Computed values

compound & space group & functional & volume per atom [Å³ per atom] & measured \\
\hline
intermetallic CaAuSn & No. 44 & DFT (PBE) & 24.6 & CaAuSn (Pnma): volume = 23.54 Å³/atom (diffraction) \\
intermetallic Zr$_5$Pb & No. 189 & DFT (r2SCAN) & 23.3 & - \\
TlUS3 & R-3 & r2SCAN+rVV10 & 29.2 & - \\
Nb2Br7F3 & C2 & vdW-DF-cx & 29.1 & - \\
intermetallic Mg$_2$MnGa$_3$ & No. 63 & DFT (r2SCAN) & 16.9 & - \\
thallium cadmium telluride Tl$_2$Cd$_2$Te$_3$ & No. 44 & r2SCAN+rVV10 & 32.8 & - \\
A-type Gd$_2$O$_3$ & - & hybrid DFT (HSE06) & 14.2 & Gd2O3 (Ia-3): volume = 15.70 Å³/atom (diffraction) \\
β-GaLiO$_2$ & - & hybrid DFT (HSE06) & 10.8 & volume = 10.75 Å³/atom (diffraction) \\